Simulation summary

CuSbAsTe in R-3m by HSE06 → calculated energy gap 0.00 eV
Sc6Mg2CN in Fm-3m, No. 225 by r²SCAN → calculated energy gap 0.00 eV
AgI2Cl4 in Imm2, No. 44 by HSE06 → calculated energy gap 0.00 eV
Y6Rh2Au in Immm, No. 71 by r²SCAN → calculated energy gap 0.00 eV
MnPd2 in C2/m by r²SCAN → calculated energy gap 0.00 eV
Li3AgPu2Se6 in C2/m, No. 12 by HSE06 → calculated energy gap 0.78 eV
NiAsTe in Pmn21, No. 31 by HSE06 → calculated energy gap 0.00 eV
YbAlPO in Pmc21, No. 26 by HSE06 → calculated energy gap 1.51 eV
CaY3Rh8 in R3m, No. 160 by r²SCAN → calculated energy gap 0.00 eV
KH3F4 in R-3c, No. 167 by GW (G₀W₀@r2SCAN) → calculated energy gap 13.12 eV
Ba2ScCl7 in P21/c by HSE06 → calculated energy gap 5.13 eV
AgInSnS4 in Imma, No. 74 by HSE06 → calculated energy gap 1.45 eV
Ca2BN2F in Pnma, No. 62 by GW (G₀W₀@r2SCAN) → calculated energy gap 5.02 eV
NaPO3 in P-1, No. 2 by r²SCAN → calculated energy gap 6.03 eV
SrLaAuGe in F-43m, No. 216 by HSE06 → calculated energy gap 0.00 eV
NaSbBr2Cl4 in P42/m, No. 84 by HSE06 → calculated energy gap 2.79 eV
Ca7NiIr2O12 in R32, No. 155 by HSE06 → calculated energy gap 1.28 eV
SrPtGe in P-6m2 by HSE06 → calculated energy gap 0.00 eV
Mg3PN in R-3c by HSE06 → calculated energy gap 2.39 eV
C14H8N6O2 in P21/c, No. 14 by HSE06 → calculated energy gap 2.49 eV
AuAsO4 in C2/c, No. 15 by HSE06 → calculated energy gap 3.72 eV
MoCl5 in P-1, No. 2 by HSE06 → calculated energy gap 1.28 eV
C30H10Eu4O26 in P-1, No. 2 by HSE06 → calculated energy gap 2.18 eV
SrNi3Ge2 in P63/mmc by HSE06 → calculated energy gap 0.00 eV
MgIn6Sn5 in Cmmm, No. 65 by HSE06 → calculated energy gap 0.00 eV
HgIn2S4 in Fd-3m by HSE06 → calculated energy gap 1.42 eV; vs measured: band gap = 1.67 eV (10 K, optical transmission)
CaCuTeO5 in C2/c by HSE06 → calculated energy gap 3.48 eV
MnGeON in P4/nmm, No. 129 by r2SCAN+rVV10 → calculated energy gap 0.00 eV
C8H9BF5NS in P-1, No. 2 by r2SCAN+rVV10 → calculated energy gap 3.78 eV
CaIrInSn in Amm2, No. 38 by HSE06 → calculated energy gap 0.00 eV
USn4Se7 in Cm by r2SCAN+rVV10 → calculated energy gap 0.00 eV
NaPbNpCl6 in P-31c, No. 163 by HSE06 → calculated energy gap 3.72 eV